Calculated properties

r2SCAN predicts that BaTa2O6 (barium metatantalate) (P-31m) has a G-modulus of 39 GPa and a Young's modulus of 104 GPa. r2SCAN gives LaZnC (C2/m) a G-modulus of 17 GPa and a Young's modulus of 46 GPa. r2SCAN gives stannite-type Cu2MnGeSe4 a G-modulus of 24 GPa and a Young's modulus of 65 GPa. LDA gives SbAs (antimony arsenide) (R3m) a G-modulus of 35 GPa and a Young's modulus of 87 GPa. r2SCAN gives Ag2CoO5 (C2/c) a G-modulus of 40 GPa and a Young's modulus of 108 GPa. r2SCAN predicts that Mo13Cr3 (Amm2) has a G-modulus of 120 GPa and a Young's modulus of 307 GPa. r2SCAN gives Ta3GeN (Cmcm) a G-modulus of 105 GPa and a Young's modulus of 276 GPa. r2SCAN+rVV10 predicts that MgMnTe2 (R3m) has a G-modulus of 12 GPa and a Young's modulus of 34 GPa. r2SCAN+rVV10 gives TbRhSb (Pnma) a G-modulus of 47 GPa and a Young's modulus of 126 GPa. r2SCAN predicts that InTaSe2 (P-6m2) has a G-modulus of 24 GPa and a Young's modulus of 61 GPa. r2SCAN gives Sc6SeO12 (R-3) a G-modulus of 87 GPa and a Young's modulus of 225 GPa. r2SCAN predicts that c-Zr3N4 (I-43d) has a G-modulus of 110 GPa and a Young's modulus of 278 GPa. In experiments on Zr3N4 (Pnma), the Young's modulus is 171.5 GPa (film, mean of five paired hardness and modulus readings). r2SCAN+rVV10 predicts that Pb2Mn3O8 (R-3m) has a G-modulus of 39 GPa and a Young's modulus of 96 GPa. PBEsol predicts that NiZnGa4 (I4/mcm) has a G-modulus of 41 GPa and a Young's modulus of 109 GPa. r2SCAN predicts that SmMnSi2 (Cmcm) has a G-modulus of 71 GPa and a Young's modulus of 167 GPa. r2SCAN predicts that LiOs2O6 (P321) has a G-modulus of 130 GPa and a Young's modulus of 325 GPa. r2SCAN+D4 predicts that ZrTiSe4 (P2/m) has a G-modulus of 23 GPa and a Young's modulus of 55 GPa. r2SCAN+rVV10 predicts that PbSc2I2 (R-3m) has a G-modulus of 15 GPa and a Young's modulus of 37 GPa. r2SCAN gives Er2Mo3Si4 (P21/c) a G-modulus of 108 GPa and a Young's modulus of 267 GPa. PBEsol predicts that Sc2CBi (P63/mmc) has a G-modulus of 56 GPa and a Young's modulus of 142 GPa. r2SCAN predicts that ZrTiO4 (zirconium titanate) (P21212) has a G-modulus of 82 GPa and a Young's modulus of 217 GPa. In experiments on ZrTiO4 (alloy, Pbcn), the Young's modulus is 161 GPa (impulse excitation on ceramics of several porosities). r2SCAN+rVV10 predicts that Ta2Be (I4/mcm) has a G-modulus of 132 GPa and a Young's modulus of 324 GPa. r2SCAN+rVV10 gives RbDyMgSe3 (Cmcm) a G-modulus of 17 GPa and a Young's modulus of 42 GPa. r2SCAN predicts that Co7Ni (Fm-3m) has a G-modulus of 95 GPa and a Young's modulus of 247 GPa.